DFT results

Calculations on NiAuO2 (P-4m2) with GGA-PBEsol yield an electronic DOS in a window of about ±0.2 eV centered on the Fermi energy of 0.644 states/eV per atom. Calculations on 3C-SiC (F-43m) with PET-MAD-S 1.6+D3(BJ) (machine-learned potential) yield a Voigt–Reuss–Hill shear modulus of 174.2 GPa, an E_Hill of 408.3 GPa, a stiffness matrix element C11 of 359.8 GPa, a stiffness matrix element C12 of 131.7 GPa, a stiffness matrix element C44 of 231.3 GPa and a ν_H of 0.172. Experimentally, it has a shear modulus of 191 GPa (β), a Young's modulus of 430 GPa (β, cubic), a C11 of 399 GPa (3C, Brillouin spectroscopy), a C12 of 142 GPa (β, single crystal, 298 K), a C44 of 251 GPa (3C, Brillouin spectroscopy) and a Poisson's ratio of 0.16 (beta, ceramic, sintered, about 93% dense). Calculations on HgLi3 (Fm-3m) (under biaxial strain of +1.6% in the (110) plane) with r²SCAN yield an electronic DOS in a window of about ±0.2 eV centered on the Fermi energy of 0.390 states/eV per atom and an average electron speed at the Fermi level of 8.425 10⁵ m/s. Calculations on Ge2SiC (P-6m2) (at 0.5 GPa) with DFT-LDA yield a frequency of the lowest Γ-point optical mode (negative values denote imaginary frequencies) of -210.7 cm⁻¹. Calculations on TaGaCaSrO6 (I-4) (under biaxial strain of +1.2% in the (001) plane) with r²SCAN (remark: doubtful) yield a m_e* of 1.92 mₑ. With MS2, we obtain for VInP2I2 (P-6m2) (under biaxial strain of +1% in the (0001) plane) a calculated bandgap energy of 0.00 eV. Calculations on a 2D sheet of ordered Cd0.5Zn0.5Cl2 (biaxially strained in plane by +0.5%) with PW91 yield an IP of 7.94 eV. Calculations on FeSb3 (Im-3) with GGA-PBE yield an electronic DOS in a window of about ±0.4 eV centered on the Fermi energy of 0.684 states/eV per atom, a spin polarisation near the Fermi level of -70.92 % and a maximum site-projected spin moment of 1.070 μB. With r²SCAN+D3(BJ), we obtain for Hf4ZrSe10 (P-3m1) (-2.4% biaxial strain in the (0001) plane, other dimensions held) a mean NN distance of 2.647 Å, a minimum first-shell coordination distance d_min of Se of 2.643 Å and a largest Se–ligand distance in the first coordination shell of 2.663 Å. With GGA-PBEsol, we obtain for B2 AlRu (-1.5% strain applied along the [001] axis) a ρ_calc of 8.110 g/cm3, a mean NN distance of 2.573 Å, a minimum first-shell coordination distance d_min of Ru of 2.573 Å, a largest Ru–ligand distance in the first coordination shell of 2.573 Å and a mean transverse normal strain of 0.487 %. Experiment gives unstrained AlRu (CsCl type (B2), Pm-3m) a density of 7.87 g/cm³ (theoretical density). Calculations on ordered W0.5Mo0.5N (P3m1) (under biaxial strain of +1.5% in the (11-20) plane) with TPSS yield an electronic DOS in a window of about ±0.2 eV centered on the Fermi energy of 0.695 states/eV per atom. Calculations on Cd2SeSO6 (Pm) with GGA-PBEsol yield a calculated bandgap energy of 2.41 eV. Calculations on ordered Sc0.5In0.5N (I41/amd) with SevenNet-0+D3(BJ) (machine-learned potential) (remark: without LO-TO splitting) yield an ω_max(Γ) of 460 cm⁻¹. Calculations on MoHfCSi (R3m) with DFT-LDA (remark: doubtful: it includes the strain energy of another functional's geometry) yield an E_f of -0.44 eV/atom. Calculations on a sheet of InSe with DFT-LDA yield a m_e* of 0.17 mₑ. With SevenNet-0 (machine-learned potential), we obtain for Sn2GeSi4 (R3m) (remark: without LO-TO splitting) an ω_max(Γ) of 445 cm⁻¹. Calculations on Hf3NiSi4 (Pm) (+1.5% biaxial strain in the (010) plane) with GGA-PBEsol yield an atomic volume of 16.0 Å^3/atom. With PET-OMAD-S (machine-learned potential), we obtain for ZrN (P63/mmc) (-1.6% biaxial strain in the (0001) plane) an atomic volume of 11.5 Å^3/atom. In the lab, unstrained ZrN (Fm-3m) shows a volume of 11.99 Å³/atom (diffraction). With PET-OMAD-S (machine-learned potential), we obtain for HfTiO4 (Pmn21) (+0.75% biaxial strain in the (001) plane) an atomic volume of 18.5 Å^3/atom. With SevenNet-l3i5 (machine-learned potential), we obtain for Ta2S5 (Cmmm) an atomic volume of 25.1 Å^3/atom. With r²SCAN, we obtain for AuMgF3 (Pm-3m) (lattice fixed to that of MgHgF3) a calculated bandgap energy of 0.44 eV. With r²SCAN, we obtain for klockmannite CuSe (P63/mmc) (under biaxial strain of +1.5% in the (0001) plane) an electronic DOS in a window of about ±0.4 eV centered on the Fermi energy of 0.359 states/eV per atom, an E_strained − E_unstrained of 5.003 meV/atom and a mean in-plane stress (negative in compression) of 2.768 GPa. With r²SCAN, we obtain for Ag2Cu3InSn2 (Pm) (+2% biaxial strain in the (100) plane, other dimensions held) a mean NN distance of 2.671 Å, a minimum first-shell coordination distance d_min of Cu of 2.528 Å and a largest Cu–ligand distance in the first coordination shell of 3.010 Å. With DFT-LDA, we obtain for LiAg2Bi (Fm-3m) (remark: doubtful: it includes the strain energy of another functional's geometry) an E_f of -0.11 eV/atom. With revPBE, we obtain for BaAlBO3F2 (P-62c) an atomic volume of 13.2 Å^3/atom. Measurements on BaAlBO3F2 (P63/m) find a volume of 12.12 Å³/atom (diffraction). With GGA-PBE, we obtain for HgSi4 (Ccce) (lattice fixed to that of CuSi4) a calculated bandgap energy of 0.00 eV. Calculations on PbTiCSn (Pmm2) (at 1 GPa) with PBE+D3(BJ) yield an electronic DOS in a window of about ±0.2 eV centered on the Fermi energy of 0.586 states/eV per atom. Calculations on ordered NaGa0.5Al0.5O2 (P-3m1) with GGA-PBEsol yield a m_h* (harmonic average over directions) of 1.282 mₑ. Calculations on perovskite YLaO3 (initial structure: Pnma) with MACE-MPA-0 (machine-learned potential) yield an E_f of -3.63 eV/atom. With PET-MAD-S 1.6 (machine-learned potential), we obtain for TlAlAs2 (P4/mmm) (at 1.5 GPa) a frequency of the lowest Γ-point optical mode (negative values denote imaginary frequencies) of 36.86 cm⁻¹. With GGA-PBE, we obtain for TaCu3Se2S2 (Cmm2) (under biaxial strain of +1% in the (001) plane) an atomic volume of 22.8 Å^3/atom. Calculations on Zn2SrGe2 (I4/mmm) (under biaxial strain of -1% in the (001) plane) with SevenNet-0 (machine-learned potential) yield an E_strained − E_unstrained of 0.686 meV/atom and a mean in-plane stress (negative in compression) of -0.519 GPa.